| crystal | symmetry | system | functional | remark | incompressibility [GPa] | observed |
|---|---|---|---|---|---|---|
| cubic BaTiO$_3$ | Pm$\bar{3}$m, no. 221 | - | BLYP | - | 153 | bulk modulus 200 GPa (cubic perovskite) |
| hexagonal ThCu$_2$ | P6/mmm, no. 191 | - | MACE-MPA-0 (machine-learned potential) | - | 101 | - |
| monoclinic Ir$_3$AuAlB$_7$ | Pm, no. 6 | - | PET-OMat-S (machine-learned potential) | - | 215 | - |
| hexagonal GeSb$_2$Te$_4$ | R$\bar{3}$m, no. 166 | - | DFT-LDA | - | 42 | - |
| hexagonal ScN | P6$_3$mc, no. 186 | lattice fixed to that of InN | r²SCAN | - | 106 | ScN (Fm-3m): bulk modulus 221 GPa (powder, synchrotron XRD in a diamond anvil cell to 53.9 GPa) |
| tetragonal ordered InP$_{0.5}$Sb$_{0.5}$ | P$\bar{4}$m2, no. 115 | - | PBE+D3 | - | 50 | - |
| trigonal HgBe$_3$S$_3$Se | P3m1, no. 156 | - | GGA-PBEsol | - | 78 | - |
| tetragonal ordered Al$_{0.5}$Ga$_{0.5}$As | P4/mmm, no. 123 | - | r²SCAN | - | 86 | - |
| V5Mn5Si6 | P31m | - | MACE-MPA-0 (machine-learned potential) | not the ground state | 157 | - |
| cubic Ti$_3$Zn | Pm$\bar{3}$m, no. 221 | lattice fixed to that of Ti$_3$Au | GGA-PBE | - | 95 | - |
| Ge-I | - | - | GGA-PBE | - | 60 | bulk modulus 77.2 GPa (diamond, 298 K) |
| orthorhombic TiMo | Cmmm, no. 65 | - | optB88-vdW | - | 180 | - |